Formula & Space group & System & Functional & Remark & Result & measured \\
\hline
Pb2SSe & P4/nmm & neutral Se-on-S antisite, 32-atom cell, from the pure elements & rMS-RPBEl & doubtful: it includes the strain energy of another functional's geometry & energy of formation -0.07 eV & - \\
Cr3V2W (100) & Cmmm, no. 65 & thickness t = 8.3 Å & hybrid DFT (HSE06) & doubtful: it includes the strain energy of another functional's geometry & surface energy 3.48 J/m^2 & - \\
Cd2SeTe & I-42d, no. 122 & - & DD-RSH-CAM & - & calculated widest band gap in the vicinity of the Fermi level 1.468 eV; calculated highest occupied to lowest unoccupied eigenvalue gap 1.468 eV & - \\
AgCNO & R-3, no. 148 & - & B3LYP & - & calculated widest band gap in the vicinity of the Fermi level 4.582 eV; calculated highest occupied to lowest unoccupied eigenvalue gap 4.582 eV & - \\
Ag2S2SnTe2Zn & Fmm2, no. 42 & neutral Ne interstitial defect, relative to the pure elements, supercell of 32 atoms & DFT (r2SCAN) & - & energy of formation 0.89 eV & - \\
GeN4SiZn2 & I-42m, no. 121 & substitutional C on the N site, sublattice concentration 1/16 & DFT (PBEsol) & doubtful: the k-mesh, or the interpolation on it, may be too coarse & net spin magnetic moment per cell 0.500 μB; maximum local spin moment 0.163 μB & - \\
sillimanite (Al2O5Si) & - & substitutional As on the Al site (6-fold site), sublattice concentration 1/8 & HISS & - & calculated widest band gap in the vicinity of the Fermi level 5.227 eV; calculated highest occupied to lowest unoccupied eigenvalue gap 5.227 eV & undoped Al2O5Si (Pnma): band gap = 9.1 eV (single crystal, XPS valence edge plus core-level electron energy loss onset) \\
L12 Co3Ta (311) & Pm-3m, no. 221 & thickness t = 4.3 Å & PBEsol+DMFT & - & largest long-lived d-shell local moment in the paramagnetic state 0.666 μB; maximum equal-time d-shell moment 1.557 μB; m*/m_band 1.760 & - \\
CoTe & P4/nmm & Br substituting for Te, 1 in 16 & r²SCAN+rVV10 & - & lattice constant a 3.704 angstrom; c lattice constant 6.035 angstrom; average bond length at the dopant site (4 nearest neighbors) 2.388 angstrom; ΔV/V (per-atom volumes) -0.510 % & - \\
Pd8Ta & I4/mmm, no. 139 & - & hybrid DFT (HSE06) & - & calculated band gap Eg 0.00 eV & - \\
Ti2PdSi2 & P4/mbm & - & DFT (r2SCAN) & - & electronic DOS in a window of about ±0.4 eV centered on the Fermi energy 0.530 states/eV per atom & - \\
Mg3Si2 (100) & P43212, no. 96 & thickness t = 10.4 Å & DFT-LDA & doubtful: it includes the strain energy of another functional's geometry & surface energy 0.81 J/m^2 & - \\
Sr2CaZn9 & C2/m & (100) surface, 9.0 Å film & r²SCAN+SOC & - & WF 2.94 eV & - \\
Nb6CN5 & P-6m2 & Bi substituting for Nb (site 1 of 3), 1 in 24 & r²SCAN+SOC & - & electronic DOS in a window of about ±0.4 eV centered on the Fermi energy 0.274 states/eV per atom & - \\
CV3 (010) & Cmcm, no. 63 & thickness t = 12.6 Å & DFT (r2SCAN) & - & surface energy 3.05 J/m^2 & - \\
AsMg2P7 & P1, no. 1 & - & DFT (r2SCAN) & - & hole effective mass mh* harmonically averaged over directions 0.379 m_0; median optical transition energy E_med 4.711 eV; ΔE_mix vs. P21/c MgP4 and P21/c MgAs4 11.64 meV atom⁻¹ & - \\
CuO3Ti & P-1, no. 2 & substitutional F on the O site (site 3 of 3), sublattice concentration 1/18 & DFT (r2SCAN) & - & lattice constant a 4.936 angstrom; b-axis length 5.111 angstrom; c lattice constant 5.269 angstrom; average bond length at the dopant site (3 nearest neighbors) 2.072 angstrom; ΔV/V (per-atom volumes) 0.647 % & - \\
MgAl2O4 & I41/amd & Pd substituting for Mg, 1 in 4 & AM05 & - & net spin magnetic moment per cell 2 μB; maximum local spin moment 1.009 μB & - \\
AsPt2SnSr (010) & P21/m, no. 11 & thickness t = 6.7 Å & DFT (r2SCAN) & - & surface energy 0.79 J/m^2 & - \\
GeMo2Si3 (110) & P4mm, no. 99 & thickness t = 9.1 Å & mBEEF & doubtful: it includes the strain energy of another functional's geometry & surface energy 2.18 J/m^2 & - \\
Au4FeMnPd3 & Cm, no. 8 & - & BLYP & - & total magnetic moment per atom 0.86 μB per atom & - \\
Au4Fe & I4/mmm, no. 139 & - & hybrid DFT (HSE06) & - & total magnetic moment per atom 0.67 μB per atom & Au4Fe (alloy, Fm-3m): saturation moment per atom = 0.52 μB (saturation magnetisation at 5 K) \\
Br4HgLi2 & P-42m, no. 111 & substitutional Sb on the Hg site, sublattice concentration 1/4 & rev-vdW-DF2 & - & calculated widest band gap in the vicinity of the Fermi level 2.189 eV; calculated highest occupied to lowest unoccupied eigenvalue gap 0.000 eV & - \\
FePt2 & I4/mmm & - & MS1 & - & total magnetic moment per atom 1.24 μB per atom & - \\